Computed values

Within HSE06+D3, Cu2ZnGeO4 (P2/c) is found to have a calculated E_gap of 2.27 eV.
The (101) facet of PtGe2 (platinum digermanide) (Pnnm) was studied in r²SCAN+rVV10, where its surface energy equals 1.20 J m-2.
Within r2SCAN, TbTh2Al6 (P6/mmm) is found to have a ΔEf of -0.50 eV atom⁻¹.
SiO2: α-quartz with 2 N, 1 P and 1 H added, and 1 O and 1 Si removed, in charge state +1, structure 4fb4e2 was studied in our DFT code (PBEsol), where its net change in energy since the start equals -1.50 eV.
Mg2Pt2GeSi (P2_1/m) was studied in r2SCAN, where its net magnetization equals 0.00 μ_B/atom.
ordered AgI0.5Br0.5 (Fd-3m) was studied in r²SCAN+rVV10, where its density equals 6.81 g cm⁻³, its energy relative to competing phases equals 13 meV/atom and its crystal binding energy relative to isolated atoms equals 2.66 eV atom⁻¹.
RbLaSe2 (R-3m) was studied in r²SCAN+rVV10, where its density equals 4.70 g cm⁻³, its energy relative to competing phases equals -143 meV/atom and its crystal binding energy relative to isolated atoms equals 4.69 eV atom⁻¹.
Within r2SCAN, YBi2O4I (P4/mmm) is found to have a V/N of 18.5 Å^3/atom. Experiment gives it a volume of 18.14 Å³/atom (diffraction).
Within r²SCAN+D4, CdI (P2_1/m) is found to have a V/N of 39.1 Å^3/atom.
Al2O3: α-Al2O3 with 1 C, 2 O and 2 H added, and 1 Al removed, in charge state −1, structure 59f22d was studied in our DFT code (PBEsol), where its net change in energy since the start equals -2.19 eV.
Pt3Si (Pm-3m) was studied in PBE, where its V/N equals 14.9 Å^3/atom.
Within r²SCAN+rVV10, BaPtGe3 (I4mm) is found to have a density of 8.55 g cm⁻³, an energy relative to competing phases of -83 meV/atom, a crystal binding energy relative to isolated atoms of 4.80 eV atom⁻¹ and an electronic DOS g(EF) of 0.30 per eV per atom.
Within our DFT code (r²SCAN), beryllium-doped GaSb with a dopant concentration of 10^18.4 cm⁻³, grown at 450 °C and anion share 0.7 (remark: an upper limit) is found to have a common logarithm of the compensating charge per cubic centimetre of 12.
TlHf3S6 (P-62m) was studied in r2SCAN, where its net magnetization equals 0.00 μ_B/atom.
Within r2SCAN, chalcopyrite-type CuPN2 is found to have a bulk modulus B0 of 222 GPa.
Within rev-vdW-DF2, BeWO4 (beryllium tungstate) (I-4) is found to have a ΔEf of -2.42 eV atom⁻¹.
the BaBeS2(001) surface (C2/c) was studied in r²SCAN+rVV10, where its surface energy equals 0.58 J m-2.
Within HSE06, YBr2F (P6_3/mmc) is found to have a calculated minimum direct band gap of 4.95 eV.
Within r²SCAN+rVV10, AuPb2 (P6_3mc) is found to have a net magnetization of 0.00 μ_B/atom.
Within r2SCAN, Li2PdF6 (P-31m) is found to have a calculated minimum direct band gap of 2.28 eV.
Rh3Si2Te4 (P2_1/c) was studied in r²SCAN+rVV10, where its ΔEf equals -0.50 eV atom⁻¹.
Within r2SCAN, Mg8Pt4B (Fd-3m) is found to have a calculated E_gap of 0.00 eV.
niobium-doped WS2 with a dopant concentration of 10^20.7 cm⁻³, grown at 1100 °C and anion share 0.95 was studied in VASP (PBEsol), where its base-10 logarithm of the hole concentration per cm³ equals 20.70 and its supersaturation Δμ equals -0.194 eV.
Within DD-RSH-CAM with spin-orbit coupling, AgBiSCl2 (Cmcm) is found to have a calculated E_gap of 2.12 eV.
Within r²SCAN+U, CuCr2O7 (copper(II) dichromate) (C2/c) is found to have a net magnetization of 0.10 μ_B/atom.
Within r2SCAN, Pt2Ge (Fm-3m) is found to have a V/N of 16.5 Å^3/atom.
the AlB2-type ytterbium diboride(11-20) surface was studied in PBE, where its surface energy equals 1.70 J m-2.
Ba3(BO3)P (P6_3/mmc) was studied in r²SCAN+U, at the ground state's structure, where its estimated depth of the Eu²⁺ 5d level below the conduction band minimum equals 0.16 eV.
Within r2SCAN, HgPt7O16 (C2/m) (remark: the magnetic order is undecided) is found to have a net magnetization of 0.07 μ_B/atom.
La2Sn2O7 (Fd-3m) was studied in LDA, where its calculated minimum direct band gap equals 3.02 eV. Measurements on it find an optical gap of 3.93 eV (cubic, hydrothermal powder, 13 nm crystallites, from absorption edge, UV-vis diffuse reflectance).
Within PBE, the LiPt(110) surface (Pm-3m) is found to have a surface energy of 1.20 J m-2.
NaTlCdF6 (I4mm) was studied in r2SCAN, where its V/N equals 13.2 Å^3/atom.